[r2SCAN+U] Sr₇Cu₁₆FeO₂₄ (No. 8): V/N = 13 Å³/atom
[r2SCAN+rVV10] CdBeSe₂ (No. 33): ΔE_f = -0.8 eV per atom
[r2SCAN+rVV10] CsLuCdSe₃ (No. 63): density = 6.02 g cm⁻³, signed distance to the hull of all other phases (positive above) = 6 meV atom⁻¹, atomization energy per atom = 4.02 eV per atom
[r2SCAN meta-GGA] Ta₄NbGe₃ (No. 140), (112) facet: specific surface energy = 2.0 J m⁻²
[r2SCAN meta-GGA] Sc₆Cu₂In (No. 71): mean E_vac for a set of vacancies = 1.04 eV
[r2SCAN meta-GGA] Ca₃Mg₇Sn₄ (No. 12): V/N = 26 Å³/atom
[r2SCAN meta-GGA] Pd₄Cu₃Sb (No. 51), (100) facet: r²SCAN adsorption energy of OH = -0.22 eV, r²SCAN adsorption energy of OOH = 3.32 eV, adsorption energy of OH relative to that of OOH at the r²SCAN level = -3.547 eV
[r2SCAN meta-GGA] Cu3NbTe2S2 (Cmm2), (110) surface (remark: may be polar): specific surface energy = 0.6 J m⁻²
[r2SCAN+rVV10] Ba₃In₂O₅Cl₂ (No. 139): theoretical E_g = 2.2 eV
[r2SCAN meta-GGA] Pr₅Bi₄Te (No. 87): incompressibility = 55 GPa
[r2SCAN meta-GGA] ZnSnF6 (R-3): V/N = 13 Å³/atom [measured: volume = 13.55 Å³/atom (diffraction)]
[r2SCAN meta-GGA] BiCuS (No. 62), (001) facet: electron work function = 4.2 eV
[r2SCAN+rVV10] GeI₂F₂ (No. 15): density = 4.36 g cm⁻³, signed distance to the hull of all other phases (positive above) = 15 meV atom⁻¹, atomization energy per atom = 3.17 eV per atom
[HSE06 hybrid DFT] orthorhombic SrPbO3 (Pnma): theoretical direct band gap = 1.38 eV [measured: band gap = 1.76 eV (optical)]
[HSE06 with spin-orbit coupling where it matters, at 300 K] CuZn₂GaTe₄ (No. 121): HSE06 hole DOS mass = 0.55 m_e
[HSE06+D3] CaP (P-62m): theoretical direct band gap = 1.70 eV, density = 2.59 g cm⁻³, signed distance to the hull of all other phases (positive above) = -15 meV atom⁻¹
[HSE06+D3] Bi2GeTe4 (R-3m): ΔE_f = -0.2 eV per atom [measured: formation enthalpy = -114 kJ/mol]
[HSE06+D3] CuHg₂GaSe₄ (No. 121): theoretical E_g = 0.6 eV
[r2SCAN meta-GGA] MgPdCd (P63/mmc): net magnetization = 0.0 μB/atom
[r2SCAN meta-GGA] Sc₁₇OsMo₃O₃₆ (No. 1): density = 4.70 g cm⁻³, signed distance to the hull of all other phases (positive above) = 41 meV atom⁻¹, atomization energy per atom = 6.77 eV per atom
[HSE06 hybrid DFT] ordered Mg₀.₈Hg₀.₂S (No. 36): theoretical direct band gap = 3.33 eV, theoretical energy gap including spin-orbit interaction = 3.31 eV, density = 3.26 g cm⁻³, signed distance to the hull of all other phases (positive above) = 13 meV atom⁻¹
[r2SCAN0] Y₈GaAl₇O₂₄ (No. 2): V/N = 10 Å³/atom
[r2SCAN meta-GGA] HfTa₂C₃ (No. 71): rigidity modulus = 224 GPa, E-modulus = 542 GPa
[r2SCAN meta-GGA] SrY₁₅Si₁₆ (No. 35), dilute Sr solute: enthalpy of solution of the dopant = -0.26 eV, enthalpy of solution of the dopant at saturation = 0.64 eV, solute misfit volume ΔV = 9.2 Å^3, solute-vacancy binding energy = 0.19 eV
[r2SCAN+U] Th₂TiO₆ (No. 19): V/N = 14 Å³/atom
[the study of a defect in HSE06 (on r2SCAN's structures)] La₂ZnO₄ (No. 62), vacancy on the oxygen sublattice: depth of the defect donor level from the conduction band edge (HSE06 hybrid functional) = 1.53 eV, depth of the deepest CTL from the closest band edge (HSE06 hybrid functional) = 1.87 eV
[r2SCAN meta-GGA] wolframite-type indium niobate: degree of elongation of the equilibrium particle shape = 1.27, Wulff shape flatness = 1.15, area fraction of the dominant facet family in the Wulff shape = 36 %, mean specific surface energy of the Wulff polyhedron = 1.08 J m⁻², formation energy of a 5-nanometer particle = -2.402 eV per atom, sphericity (Wulff construction) = 0.90
[r2SCAN meta-GGA] Pt₂Te (No. 194), nitrogen interstitial: ΔV on adding one N atom = 9.0 Å^3, Δμ_tot of the cell upon incorporation of a single N atom = 0.00 Bohr magnetons
[HSE06 hybrid DFT] HfVF₆ (No. 225): theoretical direct band gap = 4.01 eV, theoretical energy gap including spin-orbit interaction = 3.82 eV
[r2SCAN meta-GGA] Cu₂SnTe₂Se (No. 44) (remark: +1.36 eV on another face): r²SCAN adsorption energy of O = 1.56 eV
[the study of doping limits (r2SCAN, against HSE06's band edges)] chalcopyrite BeSiAs2 (I-42d): n-type doping limit below the conduction band minimum = 0.172 eV, Fermi-level limit for hole doping, measured upward from the top of the valence band = -0.37 eV
[derived from HSE06, and from the study of doping limits (r2SCAN, against HSE06's band edges)] chalcopyrite BeSnAs2 (I-42d): Fermi energy range ΔE_F between the two doping limits = 1.61 eV